{"compound": "alpha-sodium alanate", "method": "hybrid DFT (HSE06)", "energy of formation [eV/atom]": -0.17, "expt.": "formation enthalpy = -27 kcal/mol (298 K)"}
{"compound": "LiTeBr4", "space_group": "P-1", "system": "(011) surface", "method": "r²SCAN+rVV10", "ionization energy [eV]": 6.21}
{"compound": "Mg₈Cd₈O₁₅S", "space_group": "P1", "method": "r²SCANh", "energy of formation [eV/atom]": -1.96}
{"compound": "manganese cobalt silicide MnCo₃Si₄", "space_group": "R3", "system": "(101̄1) surface plane", "method": "DFT (r2SCAN)", "adsorption energy of H2O by r2SCAN [eV]": -0.73, "adsorption energy of NH3 by r2SCAN [eV]": -1.17, "adsorption energy of H2O less that of NH3 by r2SCAN [eV]": 0.445}
{"compound": "ordered Mg₀.₂₅Hg₀.₇₅S", "space_group": "P4̄3m", "system": "interstitial Na atom (Naᵢ)", "method": "a hydrogen-like model (on r²SCAN+rVV10's band mass)", "remark": "a hydrogen-like estimate", "defect's donor level by DD-RSH-CAM, below the conduction-band bottom [eV]": 0.01, "defect's deepest level by DD-RSH-CAM, from the nearer band edge [eV]": 0.01}
{"compound": "intermetallic GdCu₂Zn", "space_group": "P6₃/mmc", "method": "DFT (r2SCAN)", "largest atomic moment [μB]": 7.12, "magnetisation [T]": 1.28, "size of the spin polarisation at Fermi level [%]": 4, "lead of parallel spins over the best other order [meV per magnetic atom]": 12}
{"compound": "intermetallic CaNi₂Zn₃ (202̄1) surface", "space_group": "P6/mmm", "system": "spin-restricted", "method": "DFT (r2SCAN)", "surface energy [J/m2]": 1.38}
{"compound": "intermetallic TbMgAg", "space_group": "P6̄2m", "system": "pair: Ag Mg", "method": "a learned potential", "cost of the cheapest exchange of two atoms by a learned potential, in cells that it relaxed and DFT didn't [eV]": 0.88, "height of the lowest other order in the smallest cells, or in any if it lies clearly below the crystal, by a learned potential, in cells that it relaxed and DFT didn't [meV per atom]": 76}
{"compound": "clinoenstatite-type magnesium metagermanate", "method": "G0W0@r²SCAN, before the exciton", "calculated band gap by G0W0, before the exciton [eV]": 5.80}
{"compound": "thallium gold bromide TlAuBr₄", "space_group": "C2/c", "method": "r²SCAN+rVV10", "density [g/cm³]": 6.43, "energy above competing phases [meV/atom]": -26, "cohesive energy [eV/atom]": 2.50}
{"compound": "CaBi6O4(PO4)4", "space_group": "P-1", "method": "DFT (r2SCAN)", "energy of formation [eV/atom]": -2.10}
{"compound": "zirconium molybdenum oxide ZrMoO₄", "space_group": "P2/c", "method": "r²SCAN+U+rVV10", "remark": "the magnetic order is undecided", "net moment [μB/atom]": 0.33}
{"compound": "intermetallic Cr₃Ni", "space_group": "Cmmm", "method": "DFT (r2SCAN)", "volume [Å³/atom]": 12.3}
{"compound": "intermetallic AuZn₄", "space_group": "I4/m", "method": "DFT (r2SCAN)", "bulk modulus [GPa]": 110}
{"compound": "intermetallic Nb₇RhGa₂₄", "space_group": "P4/mmm", "method": "DFT (r2SCAN)", "net moment [μB/atom]": 0.00}
{"compound": "BiSb3Te6", "space_group": "R-3m", "method": "r²SCAN+D4", "bulk modulus [GPa]": 28, "expt.": "BiSb3Te6 (alloy, R-3m): bulk modulus = 39 GPa (ultrasonic pulse-echo)"}
{"compound": "Cd2CoTeO6", "space_group": "P21/c", "method": "r²SCAN+U", "volume [Å³/atom]": 11.6}
{"compound": "Te₂Se", "space_group": "P6₃mc", "method": "rev-vdW-DF2", "energy of formation [eV/atom]": 0.02}
{"compound": "mercury indium selenide HgIn₂Se₂", "space_group": "R3̄m", "method": "vdW-DF3-opt2", "volume [Å³/atom]": 31.3}
{"compound": "HgGa₄As₄S", "space_group": "R3m", "method": "hybrid DFT (HSE06)", "volume [Å³/atom]": 23.4}
{"compound": "dolomite-type BaSn(BO₃)₂ (101̄4) surface", "method": "DFT (r2SCAN)", "ionization energy [eV]": 6.01}
{"compound": "WBSe", "space_group": "R3̄m", "method": "r²SCAN+rVV10", "net moment [μB/atom]": 0.00}
{"compound": "Sr₈CdMn₃Ge₈O₄S₂₄", "space_group": "I4̄", "method": "hybrid DFT (HSE06)", "calculated band gap [eV]": 3.38}
{"compound": "nickel indium silicide Ni₆InSi", "space_group": "P4/mmm", "system": "(0 0 1) surface plane", "method": "DFT (r2SCAN)", "surface energy [J/m2]": 1.71}